First-principles data

| Crystal | Symmetry | Functional | Bulk modulus B [GPa] | lab value |
|---|---|---|---|---|
| Ga3AlSbAs3 | Pmm2, orthorhombic | GFN1-xTB (tight binding) | 59 | - |
| CdRhPdZn | F-43m, cubic | LDA | 184 | - |
| Mg3Hf3NiPd5 | Cmm2, orthorhombic | SevenNet-l3i5 (machine-learned potential) | 82 | - |
| BaSb2B2O7 | R32, rhombohedral | PET-OMAD-S (machine-learned potential) | 80 | - |
| NbNiSi | P63mc, hexagonal | HSE06 | 195 | - |
| ZrAgGa2 | P4/mmm, tetragonal | PBEsol | 118 | - |
| Cd5S2SeTe2 | R3m, rhombohedral | Stillinger-Weber (force field) | 49 | - |
| CdSbO2I | P21/m | PBEsol | 58 | - |
| wurtzite GaN | - | PET-OMAD-S (machine-learned potential) | 182 | bulk modulus 187 GPa (wurtzite, bulk material, high-pressure X-ray diffraction) |
| CoZn3Te4 | P-42m, tetragonal | r²SCAN | 50 | - |
| Pd5AgS | P4/mmm, tetragonal | PBEsol | 174 | - |
| vacancy-ordered double perovskite Cs2TeBr6 | - | PBEsol | 12 | bulk modulus 14 GPa (powder, synchrotron X-ray diffraction to 10.3 GPa in neon) |